Computed values

formula, space group, case, experimental value, theory, remark, volume [Å³ per atom]
C6H8I4Hg2N2, P-1, -, -, r2SCAN+D3(BJ), -, 17.7
calcium fluoride, P63/mmc, at 8 GPa, CaF2 (Fm-3m) at ambient pressure: volume 13.59 Å³/atom (diffraction), PBEsol+D3, -, 10.7
Ag4SeF2, I4/mmm, -, -, DFT-PBEsol, -, 20.1
C4H4N8, P21/c, -, "volume 10.39 Å³/atom (93 K, diffraction)", r2SCAN+D3(BJ), -, 10.1
Ru5Co2, C2/m, spins parallel, -, DFT-r2SCAN, doubtful, 13.0
HfZrIr2Co2In2, P-4m2, -0.8% biaxial strain in the (001) plane, -, DFT (LDA), -, 15.5
C2H6Cl5TaTe, Cmc21, at 2 GPa, "C2H6Cl5TaTe (Cmc21) at ambient pressure: volume 17.25 Å³/atom (100 K, diffraction)", rVV10, -, 15.7
Ga2TeS, P-3m1, ordered P-3m1 structure with 0% unlike-atom pairs, -, DFT (LDA), -, 24.6
Ga4Al3P2As5, Imm2, -, -, DFT-PBEsol, -, 22.0
Pd7Sn3 intermetallic, C2/m, +3% isotropic strain within the (001) plane, -, DFT-PBEsol, -, 16.5
FePt2Ni intermetallic, P2/m, -, -, SCAN+rVV10, -, 13.2
Zr8In4Cd3Ga intermetallic, I4/mmm, under uniaxial strain of -1% in the [001] direction, -, PET-OMAD-S (machine-learned potential), -, 20.5
NbIrGa5 intermetallic, P4/mmm, -, -, PET-OMat-S (machine-learned potential), -, 16.9
Rb2GeBr3Cl2I, P1, -, -, PET-MAD-S 1.6 (machine-learned potential), -, 32.7
bcc tungsten, -, -, volume 15.85 Å³/atom (diffraction), DFT-PBEsol, -, 15.7
C6H6BIO2, P-1, -, "volume 12.37 Å³/atom (193 K, diffraction)", rVV10, -, 11.7